At the PET-MAD-S 1.6 (machine-learned potential) level, Si4C3Ge [Pm] shows a mean atomic volume of 12.5 Å³/atom.
When unstrained ScN (Fm-3m) is measured, the volume is 10.94 Å³/atom (diffraction). At the PBE level, rocksalt ScN [Fm-3m] (-1.5% biaxial strain in the (001) plane) shows a mean atomic volume of 11.2 Å³/atom.
At the PBEsol level, VMoN2 [R-3m] shows a mean atomic volume of 9.2 Å³/atom.
At the r²SCAN+rVV10 level, MoPtS3Se [Pm] shows a mean atomic volume of 20.6 Å³/atom.
At the PET-OMat-S (machine-learned potential) level, Co3AlSnS2 [R-3m] shows a mean atomic volume of 14.7 Å³/atom.
Experimentally, Ta2VO6 (P42/mnm) has a volume of 11.05 Å³/atom (diffraction). At the PBE level, Ta2VO6 [Cmmm] shows a mean atomic volume of 11.6 Å³/atom.
At the PET-MAD-S 1.6 (machine-learned potential) level, YSc4GaN6 [P4mm] (at 3 GPa) shows a mean atomic volume of 11.5 Å³/atom.
In experiments on unstrained FeF2 (P42/mnm), the volume is 12.17 Å³/atom (diffraction). At the r2SCAN level, rutile FeF2 (+1% biaxial strain in the (001) plane) shows a mean atomic volume of 12.1 Å³/atom.
At the r2SCAN level, ordered Ga0.5Al0.5N [P3m1] (-1% biaxial strain in the (0001) plane) shows a mean atomic volume of 10.8 Å³/atom.
According to PET-OMAD-S+D3(BJ) (machine-learned potential), TiSi2O6 [C222] (at 4 GPa) has a mean atomic volume of 15.0 Å³/atom.
As measured, NaS (R-3m) has a volume of 26.23 Å³/atom (diffraction). According to PET-MAD-S 1.6 (machine-learned potential), α-NaS has a mean atomic volume of 22.3 Å³/atom.
According to r2SCAN, Pb2AlTaO6 [P4/mmm] (+1% biaxial strain in the (001) plane) has a mean atomic volume of 12.4 Å³/atom.
As measured, In (I4/mmm) has a volume of 25.49 Å³/atom (diffraction). At the PET-OMat-S (machine-learned potential) level, In [P63/mmc] shows a mean atomic volume of 27.6 Å³/atom.
At the PW91 level, CuGaAsBr [I212121] shows a mean atomic volume of 25.1 Å³/atom.
According to PET-OMAD-S (machine-learned potential), ordered Cs0.5K0.5Cl [R-3m] (at 2 GPa) has a mean atomic volume of 31.9 Å³/atom.
At the PET-MAD-S 1.6 (machine-learned potential) level, Hf3TiAl2C2 [P3m1] (-0.75% biaxial strain in the (10-10) plane) shows a mean atomic volume of 15.6 Å³/atom.
According to MACE-MPA-0 (machine-learned potential), TaW [Cmmm] (-0.75% uniaxial strain along [001]) has a mean atomic volume of 17.0 Å³/atom.
At the PBE level, ordered Ta5Ge1.5Si1.5 [Fmm2] (+2% uniaxial strain along [001]) shows a mean atomic volume of 16.6 Å³/atom.
Experimentally, unstrained NiSi (Pnma) has a volume of 12.10 Å³/atom (diffraction). According to LDA, NiSi [Pmmn] (+3.6% uniaxial strain along [010]) has a mean atomic volume of 11.1 Å³/atom.
According to PBEsol, IrCu [P63/mmc] has a mean atomic volume of 13.0 Å³/atom.
In experiments on TiN (Fm-3m), the volume is 9.51 Å³/atom (diffraction). At the r²SCAN+rVV10 level, rocksalt TiN [Fm-3m] shows a mean atomic volume of 9.5 Å³/atom.
In experiments on Ta5As4 (I4/m), the volume is 18.29 Å³/atom (diffraction). According to PET-OMAD-S (machine-learned potential), Ta5As4 [I4/m] has a mean atomic volume of 18.1 Å³/atom.
According to PBE, V3Fe3C [Fd-3m] has a mean atomic volume of 11.1 Å³/atom.
According to r2SCAN, MgSnN2 [P3m1] has a mean atomic volume of 14.0 Å³/atom.